Computed values

DFT-PBEsol run on Ag3In3SnSb (Pmm2) finished: density of states within about 0.2 eV of the Fermi level = 0.371 states/eV per atom
DFT-PBEsol run on 2H-BaMnO₃ (P6₃/mmc, #194), (0001)-layered antiferromagnetic order finished: volume = 13.3 Å³ per atom [observed: BaMnO3 (P63/mmc): volume 13.54 Å³/atom (diffraction)]
DFT-PBE run on Nb₃WO₈ (P2/m, #10), uniaxial [010] strain of -3%, laterally clamped finished: density of states within about 0.4 eV of the Fermi level = 0.416 states/eV per atom, uniaxial stress, positive in tension = -12.26 GPa
DFT-PBEsol run on ordered HgS₀.₅Se₀.₅ (Cm, #8), +1.2% biaxial strain parallel to (001) finished: energy relative to the unstrained cell = 1.272 meV/atom, mean in-plane stress, positive in tension = 0.701 GPa
DFT-PBE run on Ta2AsP (Imm2), -3% biaxial strain in the (001) plane, other dimensions held finished: density of states within about 0.2 eV of the Fermi level = 0.131 states/eV per atom, energy relative to the unstrained cell = 48.78 meV/atom, mean in-plane stress, positive in tension = -16.55 GPa
DFT-PBE run on RbCd₄As₃ (R-3m, #166), +1% biaxial strain parallel to (0001) finished: lattice constant a = 4.607 Å, lattice constant c = 37.35 Å, density = 5.514 g/cm³, mean distance to the nearest neighbour = 2.831 Å, shortest distance from As to its first shell of neighbours = 2.679 Å, longest distance from As to its first shell of neighbours = 3.221 Å [observed: unstrained RbCd4As3 (R-3m): a = 4.475, c = 36.946 Å (200 K, diffraction)]
MACE-MPA-0 (machine-learned potential) run on TlInS₂-III, -1% biaxial strain parallel to (11-20) finished: energy relative to the unstrained cell = 1.169 meV/atom, mean in-plane stress, positive in tension = -0.766 GPa
DFT-r2SCAN run on Mn6PtGe2O9 (Fm-3m) finished: net moment = 0.00 μB per atom